Simulation summary

crystal, space group, case, theory, result, measured
rhombohedral NaZrSe2(10-17) surface, No. 166, -, DFT-r2SCAN, electron work function 2.82 eV, -
monoclinic Tl2Ag2Mo9Se11, No. 15, -, DFT-HSE06, calculated minimum direct energy gap 1.48 eV; mass per unit volume 7.40 g/cm^3; energy above the convex hull of competing phases 9 meV atom⁻¹, -
orthorhombic K2SnP2, No. 72, -, r2SCAN+rVV10, V/N 30.9 Å³ per atom, -
cubic Ti4Fe5Sb4, No. 215, -, DFT-r2SCAN, V/N 16.6 Å³ per atom, -
zinc-blende BeS, No. 216, temperature: 300, DFT-r2SCAN, "r2SCAN Boltzmann-transport lattice thermal conductivity κl along the best-conducting direction at 300 K 150.06 W m-1 K-1; isotropic average of the lattice thermal conductivity tensor at 300 K without isotopic disorder (phonon Boltzmann equation, r2SCAN meta-GGA) 162.74 W m-1 K-1; Γ_4ph/Γ_total of heat-carrying phonons at 300 K (r2SCAN, BTE) 5.1 %; phonon mean free path at which the normalized cumulative κL reaches 0.5 (BTE with r2SCAN, T = 300 K) 153.4 nm; κph,a (300 K, r2SCAN BTE) 150.06 W m-1 K-1; κph(300 K) parallel to b from the Peierls–Boltzmann equation at the r²SCAN level 150.06 W m-1 K-1", -
monoclinic TlBiO2, No. 13, -, DFT-r2SCAN, shear modulus of elasticity 12 GPa; tensile modulus 30 GPa, -
hexagonal WB2S4, No. 194, -, r2SCAN+rVV10, E_f -0.66 eV per atom, -
orthorhombic TiV2O6, No. 58, -, r2SCAN+U, mass per unit volume 4.51 g/cm^3; energy above the convex hull of competing phases 12 meV atom⁻¹, -
hexagonal BaAlGe, No. 187, -, DFT-r2SCAN, V/N 28.5 Å³ per atom, -
tetragonal Li2PbNiO4, No. 91, element: Li, "harmonic phonons (r2SCAN+U, with PBEsol+U's Born charges)", one-dimensional root-mean-square displacement of lithium at 0 K from r2SCAN+U 0.1022 Å; one-dimensional root-mean-square displacement of lithium at 298 K from r2SCAN+U 0.174 Å, -
monoclinic Pd7Te3, No. 12, -, DFT-r2SCAN, mass per unit volume 10.45 g/cm^3; energy above the convex hull of competing phases 102 meV atom⁻¹; atomisation energy per atom 3.77 eV per atom; density of states at the Fermi energy 0.58 per eV per atom, -
Nb3V5O20, P1, -, r2SCAN+U, shear modulus of elasticity 32 GPa; tensile modulus 76 GPa, -
pseudobrookite-type MgTi2O5, -, -, DFT-r2SCAN, V/N 11.3 Å³ per atom, volume 11.37 Å³/atom (diffraction)
rhombohedral Li12Mg4Pd5Ge5Te3, No. 160, -, r2SCAN+rVV10, mass per unit volume 4.95 g/cm^3; energy above the convex hull of competing phases 42 meV atom⁻¹; atomisation energy per atom 3.34 eV per atom; density of states at the Fermi energy 0.23 per eV per atom, -
tetragonal Be2SiP2Se, No. 119, "carriers: holes, per-atom: 0.1", DFT-r2SCAN, "SC transition temperature (r2SCAN, hole-doped, 0.1 h⁺/atom) 12.0 K; anisotropic Tc at a doping of 0.1 holes per atom (r2SCAN) 12.6 K; r2SCAN electron-phonon coupling constant λ at a doping of 0.1 holes per atom 0.75; logarithmic average frequency of the Eliashberg function α²F(ω) from r2SCAN with 0.1 doped holes per atom 27.1 meV", -
BeTe, P63mc, -, r2SCAN+rVV10, mass per unit volume 5.07 g/cm^3; energy above the convex hull of competing phases -459 meV atom⁻¹; atomisation energy per atom 3.65 eV per atom, "BeTe (F-43m): density 5.09 g/cm³, cohesive energy 661 kJ/mol (heats of formation)"